PBEsol gives Si2CN4 (Aea2, No. 41) (-1% biaxial strain in the (001) plane) a volume of 13 Å³/atom. PBEsol predicts that Sc2In2GaN5 (R-3m) has a shear modulus (Hill average) of 100.1 GPa, a Young's modulus (Hill average) of 257.5 GPa, an elastic constant C11 of 373.2 GPa, an elastic constant C12 of 134.9 GPa and an elastic constant C13 of 102.0 GPa. PBEsol gives Zn (Fm-3m) a volume of 14 Å³/atom. When Zn (P63/mmc) is measured, the volume is 15.21 Å³/atom (diffraction). rSCAN predicts that HfAuZn2 (F-43m, No. 216) has a volume of 17 Å³/atom. LDA gives RbLiCdS2 (P3m1) a mean electron effective mass of 0.20 m_e. r2SCAN gives Ca4AuZn (P4/mmm, No. 123) a resistivity times mean free path, ρλ (along c) of 15.83 10⁻¹⁶ Ω m². MS2 predicts that TiRuAl2 (F-43m, No. 216) (at 8 GPa) has a theoretical band gap of 0.5 eV. WC gives Sc2Pd4ZnGa (P4/mmm, No. 123) (remark: doubtful: it includes the strain energy of another functional's geometry) a formation energy of -0.8 eV/atom. TASK gives Na2TaBiO6 (R3, No. 146) (+1.6% biaxial strain in the (0001) plane, other dimensions held) a theoretical band gap of 1.7 eV. r2SCAN predicts that IrSiSe (P2_1/c, No. 14) has a mean distance from the Se site to its 4 nearest neighbours of 2.538 Å. r2SCAN+D3(BJ) predicts that SiSSe (Cmmm, No. 65) has a lowest optical phonon at the zone centre (negative if imaginary) of 39.11 cm⁻¹. PBEsol gives MgLaSn (I4/mmm) (remark: without LO-TO splitting) a highest zone-center phonon frequency of 221 cm-1. MS2 predicts that tetragonal rutile vanadium dioxide has a density of states within about 0.2 eV of the Fermi level of 0.367 states/eV per atom, a spin polarisation near the Fermi level of 100 % and a largest spin moment on one atom of 1.098 μB. r2SCAN gives GeSbTe3 (R3m, No. 160) (-0.8% uniaxial strain along [1-100]) a density of states within about 0.2 eV of the Fermi level of 0.454 states/eV per atom. r2SCAN predicts that TiNbN (P4/nmm) has a lowest optical phonon at the zone centre (negative if imaginary) of 126.0 cm⁻¹. r2SCAN+D3(BJ)-ATM predicts that Cs2SI2Cl2Br2 (Fmmm, No. 69) (remark: doubtful) has a mean electronic relative permittivity of 6.039 and a long-wavelength refractive index (mean over directions) of 2.457. r2SCAN predicts that YAgCuSi2 (I-4m2, No. 119) has a density of states within about 0.2 eV of the Fermi level of 0.197 states/eV per atom, a Drude plasma energy (mean over directions) of 4.582 eV, a Drude plasma energy (in the basal plane) of 4.713 eV, a Drude plasma energy (along c) of 4.307 eV, a resistivity times mean free path, ρλ (mean over directions) of 20.05 10⁻¹⁶ Ω m² and a resistivity times mean free path, ρλ (in the basal plane) of 20.09 10⁻¹⁶ Ω m². PBEsol+DMFT predicts that Co2CuAl (Fm-3m, No. 225) has a theoretical band gap of 0.0 eV. PBEsol predicts that SrIrZn2 (R3m, No. 160) has a density of states within about 0.2 eV of the Fermi level of 0.482 states/eV per atom, a mean Fermi velocity of 4.201 10⁵ m/s, a shear modulus (Hill average) of 25.58 GPa, a Young's modulus (Hill average) of 68.15 GPa, an elastic constant C11 of 147.3 GPa and an elastic constant C12 of 85.35 GPa. SCAN predicts that L10 CdPt has a density of states within about 0.4 eV of the Fermi level of 0.257 states/eV per atom. r2SCAN predicts that tetragonal platinum(II) sulfide (+1% uniaxial strain along [100]) has a volume of 19 Å³/atom. Experiment gives unstrained PtS (P42/mmc) a volume of 18.36 Å³/atom (diffraction). r2SCAN+rVV10+SOC gives K2PdPt2Te4 (Fmmm, No. 69) a mean electron effective mass of 0.26 m_e. HSE06+BSE gives NaLuPoTe (R3m, No. 160) (1 + 1 superlattice) (remark: doubtful) a binding energy of the lowest direct exciton of 0.352 eV and an energy of the lowest bright exciton of 2.509 eV. PBEsol predicts that Ga2AlP2Sb (P3m1, No. 156) (at 3 GPa) (remark: without LO-TO splitting) has a highest zone-center phonon frequency of 435 cm-1. r2SCAN gives ordered Hf1.5Zr0.5Sn (P-4m2, No. 115) a density of 10.64 g/cm³, a mean distance to the nearest neighbour of 2.922 Å, a lattice constant a of 4.145 Å, a lattice constant c of 7.852 Å and a mean distance from the Hf site to its first shell of neighbours of 3.154 Å. PBEsol gives V4WC4 (I4/m, No. 87) a density of states within about 0.2 eV of the Fermi level of 0.474 states/eV per atom, a shear modulus (Hill average) of 189.8 GPa, a Young's modulus (Hill average) of 466.6 GPa, an elastic constant C11 of 594.8 GPa, an elastic constant C12 of 131.2 GPa and an elastic constant C13 of 126.8 GPa. WC gives RbTl2NbSe4 (I-42m, No. 121) (remark: doubtful: it includes the strain energy of another functional's geometry) a formation energy of -0.7 eV/atom. HSE06 predicts that ScPdGa (Cmcm, No. 63) (remark: doubtful: it includes the strain energy of another functional's geometry) has a formation energy of -0.9 eV/atom. HSE06 gives Cd2Zn4S5Se (R3m, No. 160) a volume of 22 Å³/atom. PET-OMat-S (machine-learned potential) gives Sr2AuP (Fm-3m) a bulk modulus of 43 GPa. PBEsol predicts that MgSc2O4 (R3m, No. 160) has a bulk modulus of 156 GPa. LDA predicts that CaHgCl2 (R-3m) (remark: doubtful: it relaxed to a cell whose proportions differ from the given one's by over 8%) has a mean electron effective mass of 0.45 m_e.